Calculated properties

According to PBEsol, the (0001) surface of Mo3TlTe3 [P63/m] (4.6 Å film) has an average nearest-neighbor distance of 2.742 Å, a geometric slab thickness excluding atomic radii of 2.435 Å and a smallest interatomic separation of 2.569 Å.
According to PBEsol, a neutral Ag interstitial in KMo2AgC2 [P-6m2] (24-atom cell) has a largest displacement of a host atom of 0.928 Å.
At the r²SCAN level, GaPdLi2 [F-43m, cubic] (remark: doubtful: it includes the strain energy of another functional's geometry) shows an E_form of -0.54 eV atom⁻¹.
At the PBE+D3(BJ) level, a Te dopant on a Br site in GaSBr [Pmmn, orthorhombic] (1 in 8) shows a length of lattice vector a of 3.574 Å, a b-axis lattice constant of 5.058 Å, a cell length c of 7.610 Å, a mean distance between the dopant and its 2 nearest neighbours of 2.672 Å and an atomic volume change ΔΩ/Ω0 of -0.269 %.
According to r2SCAN+D3(BJ), a sheet of SnSSe [C2/m] (2 layers) has an electron affinity χ of 5.23 eV.
At the PBE level, a (0001) film of NbSi2 (about 9 Å thick, with Ti for the outermost Nb) shows a mean density of states in a window of roughly ±0.2 eV centred on EF of 0.736 states/eV per atom.
According to GFN1-xTB (tight binding), Ge has an arithmetic mean of the Voigt and Reuss shear moduli of 32.27 GPa, a polycrystalline Young's modulus (Hill) of 83.93 GPa, a second-order elastic constant C11 of 104.1 GPa, a second-order elastic constant C12 of 53.10 GPa, a second-order elastic constant C44 of 37.79 GPa and a Poisson's ratio (Voigt–Reuss–Hill average) of 0.300. As measured, it has a shear modulus of 53 GPa, a Young's modulus of 131.6 GPa (isotropic aggregate from single-crystal data), a C11 of 129 GPa (diamond), a C12 of 47.7 GPa (diamond, single crystal), a C44 of 67 GPa (diamond, single crystal) and a Poisson's ratio of 0.278 (diamond cubic, 125 to 375 K).
At the PBE+D3(BJ) level, a sheet of WSeS [C2/m, monoclinic] (2 layers) shows an electron affinity χ of 3.76 eV.
At the PBEsol level, Cd2SSe [Pmn2_1, orthorhombic] shows an E_form of -0.59 eV atom⁻¹.
According to PBEsol, cubic TiSrO3 [Pm-3m, cubic] has a cell volume per atom of 11.8 Å^3/atom. Measurements on it find a volume of 11.85 Å³/atom (diffraction).
According to r2SCAN+D3(BJ)-ATM, a sheet of HfSrTe6 [Amm2, orthorhombic] (2 layers) (remark: doubtful) has a work function Φ of 4.52 eV.
At the PBEsol level, the (010) MoTiSi2 surface [P2_1/m, monoclinic] (8.0 Å film) shows an average nearest-neighbor distance of 2.459 Å, a geometric slab thickness excluding atomic radii of 6.175 Å and a smallest interatomic separation of 2.388 Å.
According to RPBE+D3, the (11-20) surface of InGaNSb [P3m1] (5.8 Å film) has an E_vac − E_VBM of 4.39 eV.
At the PBE level, a (010) slab of baddeleyite (ZrO2) (7.8 Å film) (remark: doubtful: it includes the strain energy of another functional's geometry) shows a surface energy of 2.40 J/m^2. When ZrO2 (monoclinic, P21/c) is measured, the mean surface energy is 1.9 J/m² (surface enthalpy, derived from experimental data).
At the r²SCAN level, the neutral Ni vacancy (site 2 of 2) in SnNi3 [Pmmn, orthorhombic] (32-atom cell, Sn-rich) (remark: doubtful: it includes the strain energy of another functional's geometry) shows a defect formation enthalpy ΔHf of 0.41 eV.
At the PET-OMAD-S+D3(BJ) (machine-learned potential) level, Be2Br3Cl [Cm, monoclinic] shows an arithmetic mean of the Voigt and Reuss shear moduli of 7.98 GPa, a polycrystalline Young's modulus (Hill) of 19.83 GPa, a frequency of the highest optical mode at Γ in the computed cell of 635.5 cm^-1, an excess enthalpy over a mechanical mixture of Ibam BeBr2 and Ibam BeCl2 of 1.776 meV atom⁻¹ and a Poisson's ratio (Voigt–Reuss–Hill average) of 0.243.
According to r²SCAN, the neutral Fe vacancy (next to 4 Co and 8 Cu) in Cu3Co3Fe2 [P4mm, tetragonal] (32-atom cell) has a mean density of states in a window of roughly ±0.4 eV centred on EF of 0.675 states/eV per atom, a spin polarization near EF of -60.51 %, a net spin magnetization integrated over the cell of 41.43 μ_B and a highest spin moment of any atom of 2.980 μ_B.
According to LDA, PdCuNa4F8 [P-1, triclinic] (remark: doubtful: the gap is so narrow that the bands may be crossed or inverted) has a calculated band gap of 0.08 eV.
According to SevenNet-l3i5 (machine-learned potential), Mg3Zn2O5 [R-3m] has a bulk modulus of 154 GPa.
At the PBEsol level, ζ-Nb2O5 shows a calculated largest eigenvalue gap in the neighborhood of the Fermi level of 2.462 eV and a calculated highest occupied to lowest unoccupied eigenvalue gap of 2.462 eV. In experiments on Nb2O5 (phase not stated), the band gap is 3.4 eV (approximate).
At the PBEsol level, the neutral Cu vacancy (site 2 of 2) in SnGaCu6 [P-6m2, hexagonal] (24-atom cell, from the pure elements) shows a defect formation enthalpy ΔHf of 0.62 eV.
According to PBE, Pb2Hf2Sr2As [Cc, monoclinic] has a mean density of states in a window of roughly ±0.4 eV centred on EF of 0.650 states/eV per atom.
At the PBEsol level, fcc Co shows a mean density of states in a window of roughly ±0.4 eV centred on EF of 1.133 states/eV per atom, a spin polarization near EF of -62.22 % and a highest spin moment of any atom of 1.630 μ_B. Measurements on Co (cubic close-packed (fcc), nanocrystalline, Fm-3m) find an ordered moment of 1.8 μB (film, 21.6 nm, for Co, 300 K, SQUID magnetometry).
At the PBEsol level, a Ga dopant on a Cd site (site 1 of 3) in ZnCd3Se4 [P3m1, trigonal] (1 in 12) shows a ΔE_sub of 0.71 eV.